Calculated properties

| Compound | Symmetry | Case | measured | Theory | Remark | Result |
|---|---|---|---|---|---|---|
| tetragonal Ga3AlAs4 | P-4m2 | neutral v_Ga defect (site 2 of 2), in-plane strain: +1% biaxial, plane: (001), cell size: 32 atoms, μ_i = μ_i(pure element) | - | MS2 | doubtful: it includes the strain energy of another functional's geometry | formation energy 3.6 eV |
| stolzite (PbWO4) | - | (001) slab, 9.2 Å thin film | - | HSE06@PBE | - | ionization potential 8.1 eV |
| InN | F-43m | (110) surface, 7.1 Å film | - | DFT (PBE) | - | surface energy 1.3 J/m² |
| tetragonal ScPO4 | I-4 | - | ScPO4 (I41/amd): volume = 10.50 Å³/atom (diffraction) | DFT (PBEsol) | - | volume 22 Å³ per atom |
| monoclinic Ru2TeSe3 | P2_1 | - | - | DFT (PBEsol) | - | volume 18 Å³ per atom |
| monoclinic Hf3ZrSe8 | P2/m | neutral v_Hf defect (site 3 of 3), 24-site supercell, all Δμ = 0 relative to the elemental phases | - | PET-OMat-S+D3(BJ) (machine-learned potential) | - | formation energy 7.1 eV |
| trigonal WSSe | P3m1 | neutral v_Se defect (site 4 of 4), 36-atom supercell | - | PBE+D3(BJ) | - | mean outward shift of the defect site's first shell of neighbours -0.077 Å; largest shift of a host atom 0.089 Å |
| Sn4Se5S3 | Cm | sheet, 2 layers | - | DFT-LDA | doubtful | ionization potential 6.3 eV |
| orthorhombic Fe3CoB2(110) surface | Fmm2 | 5.3 Å thin film | - | DFT-LDA | - | net magnetic moment 1.1 μB per atom |
| Co2AsSb | Cm | (010) surface, 11.0 Å film | - | DFT-LDA | doubtful: it includes the strain energy of another functional's geometry | surface energy 1.6 J/m² |
| trigonal GaAlN2 | P3m1 | - | - | r2SCAN meta-GGA | - | computed widest gap near the Fermi level 3.066 eV; computed gap between filled and empty levels 3.066 eV |
| triclinic SnSi11 | P1 | - | - | RPBE | - | computed band gap 0.4 eV |
| trigonal W2S3Se | P-3m1 | Sb_Se defect, 1 out of 6 | - | DFT-LDA | doubtful | net spin moment of the cell 0.015 μB; largest spin moment on one atom 0.004 μB |
| trigonal SnGe3 | P3m1 | neutral Ge_Sn defect (site 2 of 2), supercell size: 32 atoms, chemical potential limit: Sn-rich | - | PW91 | doubtful: it includes the strain energy of another functional's geometry | formation energy -0.4 eV |
| hexagonal EuIn2As2 | P6_3/mmc | neutral In_i defect, 30-atom supercell | - | DFT (PBEsol) | doubtful | density of states within about 0.4 eV of the Fermi level 0.637 states/eV per atom; spin polarisation near the Fermi level 76.10 % |
| NbWS4 | Cm | - | - | rev-vdW-DF2 | - | formation energy -1.1 eV per atom |